## Sc2InGaN4 (P2/m), +2.4% biaxial strain in the (001) plane
PET-OMAD-S+D3(BJ) (machine-learned potential) results
mean atomic volume: 11 A^3/atom

## rhombohedral NaSbTe2 (R-3m, no. 166)
HSE results
computed smallest direct gap: 1.482 eV
measured: NaSbTe2 (alloy, Fm-3m): band gap 0.47 eV